Computed values

DFT-PBEsol run on BiCuTe2 (space group R-3m) finished: volume per atom = 26 A^3/atom
DFT-PBE run on Si2GeSn (space group Cm), -0.5% biaxial strain in the (001) plane finished: volume per atom = 25 A^3/atom
DFT (LDA) run on W2Ta (space group Fmmm) finished: N(E) within ~0.2 eV of EF = 0.442 states/eV per atom, mean carrier speed at the Fermi energy = 7.991 10⁵ m/s
DFT-PBE run on Li3PS2Se2 (space group Fmm2), -3% uniaxial strain parallel to [001] finished: volume per atom = 21 A^3/atom
DFT-PBEsol run on arsenopyrite-type RuSbS finished: minimum first-shell coordination distance d_min of Ru = 2.309 Å, distance from Ru to its farthest first-shell neighbor = 2.776 Å
CHGNet 0.3.0 (machine-learned potential) run on WTiO4 (space group Cmmm), (001) plane strained biaxially by -1.2% (remark: doubtful: it relaxed to a cell whose proportions differ from the given one's by over 8%) finished: E_strain = 1.184 meV/atom, average of the two in-plane principal stresses (tension taken as positive) = -1.754 GPa
rigid-ion Morse (force field) run on TiSi2O6 (space group C2) finished: volume per atom = 14 A^3/atom
PBE+D3(BJ) run on AlInO3 (space group P6_3/mmc), (0001) plane strained biaxially by -0.5% finished: calculated Eg^dir = 2.762 eV
DFT-r2SCAN run on FeB-type TiSi (space group Pnma), +1% uniaxial strain along [001] finished: N(E) within ~0.2 eV of EF = 0.284 states/eV per atom, E_strain = 1.353 meV/atom, axial stress under uniaxial loading (tensile positive) = 2.839 GPa
r²SCAN+rVV10 run on antimony sulfobromide (space group Pnma) finished: hole effective mass mh* harmonically averaged over directions = 0.738 mₑ
r²SCAN+D3(BJ)-ATM run on pyrochlore Lu2Hf2O7 (space group Fd-3m) finished: calculated E_gap = 3.2 eV
MACE-MPA-0+D3(BJ) (machine-learned potential) run on ZrHfS4 (space group P-3m1), (0001) plane strained biaxially by -1.6% finished: volume per atom = 21 A^3/atom
PET-OMAD-S (machine-learned potential) run on Nb2TaC3 (space group P-6m2) finished: compression modulus = 264 GPa
DFT-PBE run on WZrGe2 (space group Immm) finished: volume per atom = 18 A^3/atom
DFT-PBE run on BST50 (space group Cm), +3% (001) biaxial strain, out-of-plane dimension fixed finished: calculated Eg^dir = 2.846 eV; vs observed: BaSrTi2O6 (alloy, Pm-3m): smallest direct gap 3.96 eV (film, optical transmittance)
DFT-PBEsol run on Cr3Ge2 (space group P-6m2) finished: compression modulus = 195 GPa
DFT (LDA) run on NiPtFe2 (space group Pmmm), (010) plane strained biaxially by +1.6% finished: total magnetic moment per atom = 1.6 μ_B/atom
PBE+D3(BJ) run on Zn2STe (space group P3m1) finished: calculated E_gap = 0.2 eV; vs observed: ZnS0.5Te0.5 (alloy): band gap 2.36 eV
DFT-r2SCAN run on Ga4SeS3, two-dimensional crystal, in-plane uniaxial ε = -1.6%, ⊥ shortest lattice translation finished: average electron effective mass = 0.32 mₑ
WC run on CrHfCN (space group R3m), under 5 GPa pressure finished: N(E) within ~0.2 eV of EF = 0.452 states/eV per atom, mean carrier speed at the Fermi energy = 3.375 10⁵ m/s, near-EF spin polarization = 54.49 %, maximum local spin moment = 2.363 μB
AM05 run on FePdNi2 (space group R3m) finished: total magnetic moment per atom = 1.1 μ_B/atom
BLYP run on Nb7WCN5 (space group Amm2) finished: N(E) within ~0.4 eV of EF = 0.426 states/eV per atom
DFT-PBE run on NiAl3 (space group Pm-3m) finished: lattice parameter a = 3.845 Å, mass density = 4.080 g/cc, mean NN distance = 2.719 Å; vs observed: NiAl3 (Pnma): density 3.957 g/cm³ (X-ray)
DFT-PBEsol run on GaIn3N3As (space group Amm2), strained +3% in shear between [001] and [100] finished: mean NN distance = 2.120 Å, minimum first-shell coordination distance d_min of In = 2.183 Å, distance from In to its farthest first-shell neighbor = 2.293 Å
DFT-PBEsol run on Mg3Cd2ZnSe6 (space group P1), P1 order with 60% unlike pairs finished: average electron effective mass = 0.13 mₑ
DFT-PBEsol run on RhCo2 (space group C2/m), -1% uniaxial strain along [010] finished: N(E) within ~0.2 eV of EF = 1.470 states/eV per atom, near-EF spin polarization = -17.81 %, maximum local spin moment = 1.703 μB, E_strain = 1.232 meV/atom, axial stress under uniaxial loading (tensile positive) = -3.357 GPa
rVV10 run on SnVSe4 (space group P2/m), -1.5% uniaxial strain parallel to [010] finished: volume per atom = 24 A^3/atom
PET-OMat-S (machine-learned potential) run on SrCaRu2O6 (space group I-42m), -3% uniaxial strain along [110] finished: volume per atom = 12 A^3/atom
MACE-MPA-0 (machine-learned potential) run on TaCo6GeSi (space group P-6) finished: ΔHf = -0.1 eV per atom
PET-OMat-S (machine-learned potential) run on CrMn2GaN (space group P4/mmm), -3% biaxial strain in the (001) plane finished: E_strain = 23.83 meV/atom, average of the two in-plane principal stresses (tension taken as positive) = -13.17 GPa
DFT-r2SCAN run on CoSi (space group Fm-3m) (remark: doubtful: it includes the strain energy of another functional's geometry) finished: relative total energy (P213 phase taken as zero) = 770.2 meV/atom
DFT-r2SCAN run on In3AlN4 (space group Pm) finished: compression modulus = 154 GPa